ordered WSi₀.₇₅Ge₁.₂₅ (space group No. 44) by PET-OMAD-S (machine-learned potential) -> formation energy -0.2 eV/atom
WCu₃Al₄ (space group No. 65) by MACE-MPA-0 (machine-learned potential) -> Voigt–Reuss–Hill shear modulus 46.70 GPa, Hill Young's modulus EH 127.1 GPa, Voigt-Reuss-Hill Poisson ratio ν_VRH 0.361, aggregate compressional wave velocity VP 5.406 km/s, transverse wave speed cT in a polycrystalline solid 2.519 km/s, Debye temperature ΘD from the average sound velocity 353.7 K
GaAl3N2As2 (space group Cm) by MACE-MPA-0 (machine-learned potential) (remark: doubtful: it relaxed to a cell whose proportions differ from the given one's by over 8%) -> formation energy -0.6 eV/atom
GaAl5P6 (space group C222) by PET-OMAD-S (machine-learned potential) -> volume 20 Å3/atom
SnTiO₃ (space group No. 11), in the PbTiO₃ lattice by SCAN -> theoretical bandgap 2.4 eV [measured: unstrained SnTiO3 (R-3): band gap = 1.82 eV (powder, diffuse reflectance)]
NbRuMo (space group No. 156) by r2SCAN+SOC -> density of states N(E) averaged over approximately EF ± 0.2 eV 1.189 states/eV per atom, mean Fermi speed 3.849 10⁵ m/s
CsK₂H₆N₃ (space group No. 8) by r2SCAN -> formation energy -0.4 eV/atom
CuBSSe (space group No. 9) by PBEsol -> lattice parameter a 7.216 Å, b 7.214 Å, lattice parameter c 5.817 Å, mass density 5.089 g cm⁻³, nearest-neighbor distance averaged over all atoms 2.047 Å, conventional unit cell angle β 127.0 degrees
Sr₂PdPtP₂ (space group No. 7) by r2SCAN -> volume 22 Å3/atom
MgCu₂SiS₂Te₂ (space group No. 5) by optB88-vdW -> theoretical bandgap 1.1 eV
Ba2AlBiO6 (space group Fm-3m) by PBEsol -> volume 13 Å3/atom
Ba₃As₃P₃N₈O₆ (space group No. 1) by SCAN (remark: doubtful: it includes the strain energy of another functional's geometry) -> mixing enthalpy with respect to P3̄ Ba₃P₆N₈O₆ and P3̄ Ba₃As₆N₈O₆ 0.545 meV/atom
In2TeSe (space group P4mm) by optB88-vdW -> bulk modulus B0 35 GPa
delafossite AgInO₂, (112̄0) in-plane biaxial strain of -1.6% by r2SCAN -> volume 15 Å3/atom [measured: unstrained AgInO2 (R-3m): volume = 14.63 Å³/atom (diffraction)]
ordered In₀.₅Al₁.₅NAs (space group No. 156), at 10 GPa by r2SCAN -> lowest zone-centre optic mode frequency (negative when imaginary) 47.39 cm⁻¹
YZnP (space group No. 187) by HSE06 -> lowest zone-centre optic mode frequency (negative when imaginary) 40.03 cm⁻¹
Y2AgO2 (space group I4/mmm) by MACE-MPA-0 (machine-learned potential) -> formation energy -2.5 eV/atom
ZrPd₂Ag (space group No. 139) by MACE-MPA-0 (machine-learned potential) -> bulk modulus B0 152 GPa
Ba₂GeSe₄ (space group No. 40), (001) plane strained biaxially by -2.4%, remaining dimensions unchanged by HSE06 -> theoretical direct band gap 2.830 eV
Pt3Se4Te2 (space group P3m1), +1.6% uniaxial strain along [11-20] by rVV10 -> lowest zone-centre optic mode frequency (negative when imaginary) 28.66 cm⁻¹
CsCl-type MnZn, in the MnAl lattice by HISS -> density of states N(E) averaged over approximately EF ± 0.2 eV 0.251 states/eV per atom, spin polarization near the Fermi level -24.06 %, maximum site-projected spin moment 4.369 μ_B [measured: unstrained Mn0.50Zn0.50 (alloy, β1, CsCl type, Pm-3m): ordered moment = 3.4 μB (for Mn, canted, total Mn moment, neutron diffraction)]
Ga₄AlNSb₄ (space group No. 160) by PBEsol -> volume 25 Å3/atom
TaPt₂S₂Se₄ (space group No. 156) by HSE06 -> theoretical bandgap 0.0 eV
Zr₃Au₆Fe₂Co (space group No. 12), in the Zr₃Ir₆Fe₂Co lattice by BEEF-vdW -> density of states N(E) averaged over approximately EF ± 0.4 eV 0.602 states/eV per atom